Computed values

Hf2SSe2Te (space group P3m1) (under biaxial strain of +2.4% in the (0001) plane) was studied in PBE+D3(BJ), where its lattice parameter a equals 3.799 angstrom, its unit-cell edge length c equals 12.19 angstrom, its ρ_calc equals 7.350 g/cm3, its average nearest-neighbor distance equals 2.674 angstrom, its minimum distance from Te to its nearest neighbors equals 2.881 angstrom and its first-shell Te bond distance (max.) equals 2.881 angstrom.
Sc3BPb (space group Pm-3m) was studied in revTPSS, where its average volume per atom equals 20 A^3/atom. As measured, Sc3BPb (Pm-3m) has a volume of 19.75 Å³/atom (diffraction).
Within HSE06, HfSn3O8 (space group Immm) is found to have a theoretical direct band gap of 3.154 eV.
Ga3AlAs4 (space group P-4m2) (+2% biaxial strain in the (001) plane, other dimensions held) was studied in PBE0+D4, where its theoretical direct band gap equals 1.778 eV. In the lab, Ga0.75Al0.25As (alloy, F-43m) shows a band gap of 1.81 eV (film, 300 K, direct, reflectivity).